DFT-HSE06 run on NaCl-type GaN finished: mean atomic volume = 9.3 A^3/atom [measured: GaN (P63mc): volume = 11.52 Å³/atom (diffraction)]
r2SCAN+rVV10 run on gadolinium indium oxide Gd3InO6 (space group R-3) finished: mean atomic volume = 14.9 A^3/atom
r2SCAN0 run on rhombohedral BiAlO3 finished: mean atomic volume = 11.0 A^3/atom
DFT-r2SCAN run on IrGa4Al (space group I4/mcm) finished: mean atomic volume = 16.6 A^3/atom
DFT-r2SCAN run on Sc3SiN (space group Cmcm) finished: mean atomic volume = 16.4 A^3/atom
r2SCAN+rVV10 run on sodium silver chloride NaAgCl4 (space group P2_1/c) finished: mean atomic volume = 24.0 A^3/atom
DFT-r2SCAN run on HfTcB2 (space group Pnma) finished: mean atomic volume = 11.4 A^3/atom
rev-vdW-DF2 run on sodium zinc arsenide NaZnAs (space group P4/nmm) finished: mean atomic volume = 20.4 A^3/atom
DFT-r2SCAN run on calcium platinum boride Ca3Pt7B2 (space group R-3m) finished: mean atomic volume = 16.5 A^3/atom
r2SCAN+rVV10 run on Cu2ZnSiTe2Se2 (space group Fmm2) finished: mean atomic volume = 23.5 A^3/atom
DFT-r2SCAN run on praseodymium palladium antimonide PrPdSb (space group P6_3/mmc) finished: mean atomic volume = 24.8 A^3/atom
DFT-r2SCAN run on Ca3UO6 (space group R-3) finished: mean atomic volume = 15.2 A^3/atom [measured: Ca3UO6 (P21): volume = 14.16 Å³/atom (diffraction)]
DFT-r2SCAN run on spinel MgCo2O4 finished: mean atomic volume = 9.4 A^3/atom
DFT-r2SCAN run on Mg3ZnO4 (space group I4/mmm) finished: mean atomic volume = 9.4 A^3/atom
DFT-r2SCAN run on AcMg intermetallic (space group Pm-3m) finished: mean atomic volume = 35.2 A^3/atom
DFT-HSE06 run on Ge2TeS (space group P2_1/m) finished: mean atomic volume = 24.7 A^3/atom